First-principles data

Within r²SCAN, double perovskite Ba2YSbO6 is found to have a shear elastic modulus of 86 GPa and an E-modulus of 216 GPa.
Measurements on VB (CrB type, Cmcm) find a density of 5.44 g/cm³ (pycnometry). Within r²SCAN, vanadium monoboride [Pnma, #62] is found to have a ρ of 5.70 g/cc, an energy above the convex hull of competing phases of 8 meV per atom, a cohesive energy Ec of 6.32 eV per atom and an electronic DOS g(EF) of 0.24 per eV per atom.
Within PBEsol, TiMoB2 [Amm2] is found to have a phonon-limited electrical resistivity at room temperature in the lowest-resistivity direction of 11.29 μΩ-cm, an electrical resistivity anisotropy ratio (max/min) of 1.56, an electron-phonon resistivity at 77 K in the Ziman approximation of 0.71 μΩ-cm, a temperature coefficient of resistivity (TCR) due to electron-phonon scattering at room temperature of 0.474 % per K, a Drude scattering time τ at room temperature of 35.1 fs and a DFT-PBEsol intraband plasma frequency of 3.28 eV.
Within HSE06, Zn5Te4S [Imm2, #44] is found to have a theoretical bandgap energy of 1.92 eV.
The (31-3) surface of ScGa3N4 [Cm, #8] was studied in r²SCAN, where its E_surf equals 1.64 J/m2.
Ba3In2Te2S4 [Imm2, #44] (temperature: 900, bands: hse06, carriers: holes, doping: 19) was studied in strained cells' stresses (r2SCAN), where its longitudinal elastic constant supplied to AMSET equals 51 GPa.
The (201) surface of Pd4AuIn3 [P4/mmm, #123] was studied in r2SCAN+rVV10, where its work function equals 4.52 eV.
Within r²SCAN, LaMg3Ir [P21/m] is found to have a mean interband contribution to Im ε between 800 and 2500 nm of 44.6, an average C_abs/V of a small sphere in water (λ = 700–1350 nm) of 4.6 μm² per μm³ and an average C_abs/V of a small sphere in water (λ = 400–700 nm) of 19.6 μm² per μm³.
Experiment gives Zr (α (hcp), P63/mmc) a mean surface energy of 1.9 J/m². Within r²SCAN, the (21-30) surface of α-zirconium [P6_3/mmc, #194] is found to have an E_surf of 1.81 J/m2.
Measurements on CdZnSe2 (alloy, F-43m) find a band gap of 2.1 eV (experimental value quoted from Adachi's 2009 compilation). Within HSE06, CdZnSe2 [P-4m2, #115] is found to have a theoretical minimum direct band gap of 1.84 eV.
Within r²SCAN, NpBi3 [Pm-3m] is found to have a largest local moment of 4.09 μ_B, a saturation magnetisation μ_0M_s of 0.00 T, a Fermi-level spin polarization magnitude of 0.00 % and a ferromagnetic stabilization energy relative to the lowest competing magnetic order of -24 meV per magnetic atom.
Within r²SCAN, the (114) surface of VCo4Ga3 [I4/mmm, #139] is found to have an E_surf of 1.96 J/m2.